| formula | symmetry | system | functional | remark | result | experiment |
|---|---|---|---|---|---|---|
| MgAl2SiN4 | Pmn2_1 | temperature: 300 | DFT (r2SCAN) | - | lattice thermal conductivity along the c axis at room temperature (BTE, r2SCAN) 105.28 W m⁻¹ K⁻¹ | - |
| SiTe | Pnma | (1 1 0) surface plane | r2SCAN+D4 | - | γ_surf 0.22 J/m^2 | - |
| In2SiO5 | I4_1/amd | - | DFT (r2SCAN) | - | formation energy from the elements -2.24 eV/atom | - |
| alpha-Li2O | - | - | r2SCANh | - | formation energy from the elements -1.99 eV/atom | formation enthalpy -2.066 eV/atom (cubic, 298.15 K) |
| Sc(OH)3 | R-3 | - | DFT (r2SCAN) | - | formation energy from the elements -2.06 eV/atom | Sc(OH)3 (Im-3): formation enthalpy -1363.6 kJ/mol (298 K) |
| elpasolite Rb2NaBiF6 | - | - | DFT (r2SCAN) | - | volume 18.1 Å³ per atom | volume 18.24 Å³/atom (diffraction) |
| Cu2AlSe3 | Cc | - | DFT (r2SCAN) | - | formation energy from the elements -0.57 eV/atom | - |
| BaMg2F6 | Pnma | temperature: 300 | Boltzmann equation in r2SCAN | - | mean phonon thermal conductivity at room temperature calculated with the r2SCAN functional 2.77 W m⁻¹ K⁻¹; r2SCAN BTE phonon thermal conductivity κ_ph in the direction of poorest heat conduction at room temperature 2.22 W m⁻¹ K⁻¹; max/min LTC anisotropy at room temperature (DFT-r2SCAN + BTE) 1.61; mean relative phonon linewidth at room temperature (BTE, r2SCAN) 3.25 %; off-diagonal share of the lattice thermal conductivity at room temperature from r2SCAN Boltzmann transport 23.72 % | - |
| ordered Sc1.5In0.5N | P6_3/mmc | - | Boltzmann equation in r2SCAN | - | off-diagonal share of the lattice thermal conductivity at room temperature from r2SCAN Boltzmann transport 0.60 %; average frequency-normalised phonon broadening at room temperature at the r2SCAN level 0.8 % | - |
| D019 Fe3Ge | - | (11-20) surface plane | DFT (r2SCAN) | - | workfunction 4.20 eV | - |
| BiNiO(AsO4) | P-1 | temperature: 300, mass of: Bi, mass: 59.0 | Boltzmann equation in r2SCAN, with Bi's mass set to 59 | - | average phonon linewidth-to-frequency ratio at room temperature from the r2SCAN Boltzmann transport equation with the mass of one element modified 1.95 %; relative coherence contribution to the lattice thermal conductivity at room temperature (BTE, r2SCAN, one element's mass changed) 5.70 %; four-phonon scattering fraction for heat-carrying modes at room temperature from the Boltzmann transport equation with r2SCAN and an altered atomic mass for one element 5.5 %; κ-weighted median phonon MFP at room temperature with mass substitution on one element (Boltzmann transport, r2SCAN meta-GGA) 42.4 nm | - |
| Ag2ZnSnS4 | I-42m | - | derived from AMSET without the carriers' screening of phonons (r2SCAN's bands fitted to HSE06's, with spin-orbit coupling), and from the phonons' Boltzmann equation (r2SCAN) | - | peak n-type ZT at 600 K with the lattice thermal conductivity scaled from 300 K 0.371 | - |
| Dy2(CN2)3 | C2/m | start: r²SCAN | G₀W₀@r2SCAN | 4f levels left out | minimum direct gap from r²SCAN-based G₀W₀ 4.64 eV; smallest vertical gap minus band gap by single-shot GW on r2SCAN orbitals 0.25 eV | - |
| SbTe2 | P-3m1 | - | r2SCAN+rVV10 | - | volume 31.8 Å³ per atom | - |
| Y3ScS6 | R-3 | - | r2SCAN+rVV10 | - | magnetic moment 0.00 μB per atom | - |
| ZnAl10O16 | R3m | - | DFT (r2SCAN) | - | elastic shear modulus 115 GPa; tensile modulus 292 GPa | - |